First-principles data

Ta5Mo3 [R32] was studied in DFT-PBEsol, where its V/N equals 17 Å³/atom. Within DFT-r2SCAN, ThAs2 [P4/nmm] is found to have a V/N of 24 Å³/atom. When it is measured, the volume is 23.86 Å³/atom (diffraction).